rhombohedral V₃Mo₃Si₂ in R32, no. 155
functional: DFT (r2SCAN)
remark: metallic, and in good metals electrons carry most of the heat
electronic thermal conductivity from the Wiedemann–Franz law at 300 K: 18 W/(m·K)
bulk-to-shear modulus ratio: 1.72
longitudinal sound velocity: 7.49 km/s
vt: 4.29 km/s
mean sound velocity vm: 4.77 km/s
characteristic Debye temperature Θ: 594 K
amorphous limit of the lattice thermal conductivity: 1.6 W/(m·K)

hexagonal DyCuPb in P6₃mc, no. 186
functional: DFT (r2SCAN)
remark: metallic, and in good metals electrons carry most of the heat
electronic thermal conductivity from the Wiedemann–Franz law at 300 K: 28 W/(m·K)
bulk-to-shear modulus ratio: 1.52
longitudinal sound velocity: 3.70 km/s
vt: 2.19 km/s
mean sound velocity vm: 2.43 km/s
characteristic Debye temperature Θ: 257 K
amorphous limit of the lattice thermal conductivity: 0.57 W/(m·K)

LaScS2 in R-3m
functional: DFT (r2SCAN)
remark: metallic, and in good metals electrons carry most of the heat
electronic thermal conductivity from the Wiedemann–Franz law at 300 K: 33 W/(m·K)
bulk-to-shear modulus ratio: 1.92
longitudinal sound velocity: 5.70 km/s
vt: 3.16 km/s
mean sound velocity vm: 3.52 km/s
characteristic Debye temperature Θ: 378 K
amorphous limit of the lattice thermal conductivity: 0.87 W/(m·K)

tetragonal Y₄Ni₃Ru in P4/mmm, no. 123
functional: DFT (r2SCAN)
remark: metallic, and in good metals electrons carry most of the heat
electronic thermal conductivity from the Wiedemann–Franz law at 300 K: 68 W/(m·K)
bulk-to-shear modulus ratio: 2.19
longitudinal sound velocity: 4.75 km/s
vt: 2.53 km/s
mean sound velocity vm: 2.83 km/s
characteristic Debye temperature Θ: 314 K
amorphous limit of the lattice thermal conductivity: 0.76 W/(m·K)

orthorhombic Fe₂CoAl in Immm, no. 71
functional: DFT (r2SCAN)
remark: metallic, and in good metals electrons carry most of the heat
electronic thermal conductivity at 300 K from the Wiedemann–Franz law (PBEsol): 67 W/(m·K)
bulk-to-shear modulus ratio: 1.68
longitudinal sound velocity: 6.39 km/s
vt: 3.68 km/s
mean sound velocity vm: 4.09 km/s
characteristic Debye temperature Θ: 534 K
amorphous limit of the lattice thermal conductivity: 1.5 W/(m·K)

CaIrSi3 in I4mm
functional: DFT (r2SCAN)
remark: metallic, and in good metals electrons carry most of the heat
electronic thermal conductivity from the Wiedemann–Franz law at 300 K: 22 W/(m·K)
bulk-to-shear modulus ratio: 2.51
longitudinal sound velocity: 5.47 km/s
vt: 2.79 km/s
mean sound velocity vm: 3.12 km/s
characteristic Debye temperature Θ: 360 K
amorphous limit of the lattice thermal conductivity: 0.92 W/(m·K)
expt.: Debye temperature 314 K (noncentrosymmetric tetragonal, CeIrSi3 structure type, single crystal, calorimetric, specific heat)

hexagonal Y₃AgAl₃Ge₂ in P-62m, no. 189
functional: DFT (r2SCAN)
remark: metallic, and in good metals electrons carry most of the heat
electronic thermal conductivity from the Wiedemann–Franz law at 300 K: 13 W/(m·K)
bulk-to-shear modulus ratio: 1.78
longitudinal sound velocity: 5.28 km/s
vt: 2.99 km/s
mean sound velocity vm: 3.33 km/s
characteristic Debye temperature Θ: 363 K
amorphous limit of the lattice thermal conductivity: 0.84 W/(m·K)

orthorhombic MoCoB in Pnma, no. 62
functional: DFT (r2SCAN)
remark: metallic, and in good metals electrons carry most of the heat
electronic thermal conductivity from the Wiedemann–Franz law at 300 K: 18 W/(m·K)
bulk-to-shear modulus ratio: 1.68
longitudinal sound velocity: 8.04 km/s
vt: 4.63 km/s
mean sound velocity vm: 5.14 km/s
characteristic Debye temperature Θ: 709 K
amorphous limit of the lattice thermal conductivity: 2.1 W/(m·K)

tetragonal ThNi₂B₂C in I4/mmm, no. 139
functional: DFT (r2SCAN)
remark: metallic, and in good metals electrons carry most of the heat
electronic thermal conductivity from the Wiedemann–Franz law at 300 K: 27 W/(m·K)
bulk-to-shear modulus ratio: 2.80
longitudinal sound velocity: 5.67 km/s
vt: 2.79 km/s
mean sound velocity vm: 3.13 km/s
characteristic Debye temperature Θ: 414 K
amorphous limit of the lattice thermal conductivity: 1.2 W/(m·K)

hexagonal YPtP in P-6m2, no. 187
functional: DFT (r2SCAN)
remark: metallic, and in good metals electrons carry most of the heat
electronic thermal conductivity from the Wiedemann–Franz law at 300 K: 26 W/(m·K)
bulk-to-shear modulus ratio: 2.56
longitudinal sound velocity: 4.77 km/s
vt: 2.42 km/s
mean sound velocity vm: 2.71 km/s
characteristic Debye temperature Θ: 302 K
amorphous limit of the lattice thermal conductivity: 0.75 W/(m·K)

tetragonal LaMgPtGe₂ in I-4m2, no. 119
functional: DFT (r2SCAN)
remark: metallic, and in good metals electrons carry most of the heat
electronic thermal conductivity from the Wiedemann–Franz law at 300 K: 34 W/(m·K)
bulk-to-shear modulus ratio: 1.75
longitudinal sound velocity: 4.59 km/s
vt: 2.61 km/s
mean sound velocity vm: 2.91 km/s
characteristic Debye temperature Θ: 319 K
amorphous limit of the lattice thermal conductivity: 0.74 W/(m·K)

tetragonal Co₂FeSi in P4/mmm, no. 123
functional: DFT (r2SCAN)
remark: metallic, and in good metals electrons carry most of the heat
electronic thermal conductivity at 300 K from the Wiedemann–Franz law (PBEsol): 56 W/(m·K)
bulk-to-shear modulus ratio: 2.05
longitudinal sound velocity: 6.72 km/s
vt: 3.66 km/s
mean sound velocity vm: 4.08 km/s
characteristic Debye temperature Θ: 546 K
amorphous limit of the lattice thermal conductivity: 1.6 W/(m·K)